First-principles data

Crystal; Space group; Case; Functional; Remark; Result; lab value
Sr3InGeN2; P21/m; -; r²SCAN+rVV10, from the Fermi surface; -; mean plasma energy ħω_p 2.61 eV; -
Y2CBr2; P-3m1; -; r²SCAN+rVV10; -; "ρ 4.90 g/cm3; energy above the convex hull of competing phases -31 meV/atom; crystal binding energy relative to isolated atoms 5.43 eV/atom"; -
KAu5; P6/mmm; -; r2SCAN meta-GGA; -; "hyperbolic window width ΔE 0.39 eV; C* value in CIELAB colour space 7; CIE 1976 lightness (L*) 78; redness (a*) -5; colour coordinate b* 4; minimum principal-axis plasma energy ħω_p,min 4.90 eV"; -
InMo6Se8 Chevrel phase; -; -; r2SCAN meta-GGA; -; E_f -0.6 eV/atom; -
PbGeS3; Cc; -; r2SCAN meta-GGA; -; ion-clamped dielectric constant (r²SCAN) 6.21; -
AlGeSe; R-3m; -; optB86b-vdW; -; E_f -0.5 eV/atom; -
Li4BN2(N3); R-3m; -; r2SCAN meta-GGA; -; cell volume per atom 12 Å³/atom; -
NaSbB2O6; R-3; temperature: 300; Boltzmann equation in PET-MAD, on a structure that the potential relaxed and DFT didn't; -; "coherence fraction κ_C/κ_L at 300 K (MLIP, BTE) 2 %; fractional four-phonon scattering rate Γ_4/Γ_tot of heat-carrying phonons at 300 K from the Boltzmann transport equation (BTE) using an ML interatomic potential 10 %; thermal-conductivity-weighted median phonon mean free path at 300 K from the BTE with a machine-learning interatomic potential 44.8 nm"; -
γ′-Ni3Al; -; -; r2SCAN meta-GGA; -; "ρ 7.69 g/cm3; energy above the convex hull of competing phases -34 meV/atom; crystal binding energy relative to isolated atoms 4.81 eV/atom; DOS(E_F) 0.51 per eV per atom"; density = 7.5 g/cm³, cohesive energy = 4.62 eV per atom (L1_2)
TlNdS2; Fd-3m; -; r2SCAN meta-GGA; -; cell volume per atom 28 Å³/atom; -
ZnSb2O6; P42/mnm; -; DD-r²SCANH with spin-orbit coupling; -; offset of the lowest direct gap above the band gap computed with DD-r²SCANH 0.02 eV; -
CaNiCu4; P-6m2; -; r2SCAN meta-GGA; -; "ρ 6.81 g/cm3; energy above the convex hull of competing phases -7 meV/atom; crystal binding energy relative to isolated atoms 3.83 eV/atom; DOS(E_F) 0.34 per eV per atom"; -
BaSeS; Cc; -; G0W0 with spin-orbit coupling; -; calculated VBM–CBM gap 2.8 eV; -
CaZnF4; I41/a; -; r²SCAN with independent particles and HSE06's gap, at long wavelengths; -; "independent-particle birefringence Δn in the long-wavelength limit 0.006; independent-particle refractive index in the long-wavelength limit 1.47"; refractive index = 1.455 (at 589 nm, least principal value)
CuBe2BS4; I-4; temperature: 600, bands: hse06, carriers: holes, doping: 19; phonons at Γ and the response to a field (r²SCAN); -; "static relative permittivity supplied to AMSET 8.2; effective energy of the polar optical phonons 76 meV"; -
TlBa2I5; I4/mcm; -; r²SCAN+rVV10; -; "ρ 5.57 g/cm3; energy above the convex hull of competing phases 36 meV/atom; crystal binding energy relative to isolated atoms 3.48 eV/atom"; -
BaPtP; P213; -; phonons alone in r²SCAN, at 300 K; -; electron mean free path λ at 300 K (r2SCAN) 4.9 nm; -
Tl2(C3H6)(B12H12); R3; -; r²SCAN+rVV10; -; magnetic moment per atom 0.0 Bohr magnetons per atom; -
Sr8Al12O21Te2; Cm; -; r²SCAN with independent particles and HSE06's gap, where absorption reaches 1 per μm; by direct transitions alone, 0.18 eV above the indirect gap; photon energy at which the absorption coefficient reaches 1 μm⁻¹ 2.25 eV; -
Cs2W3O9(TeO3); P63; element: Te; r²SCAN, harmonic; -; single-axis r.m.s. atomic displacement √⟨u²⟩ of Te at T = 298 K (r2SCAN meta-GGA) 0.093 Å; -
Na2ZnBr4; Pc; -; r²SCAN+rVV10; -; cell volume per atom 30 Å³/atom; Na2ZnBr4 (Pnma): volume = 29.81 Å³/atom (diffraction)
Cs2CdTiSe4; Imm2; -; r2SCAN meta-GGA; -; cell volume per atom 37 Å³/atom; -
AsP; C2/m; -; HSE06 hybrid DFT; -; calculated minimum direct band gap 0.43 eV; AsP (alloy, Cmce): band gap = 0.23 eV (FTIR absorption)
LiTiON; Pmmn; -; r2SCAN meta-GGA; -; electron effective mass m* 0.33 m_e; -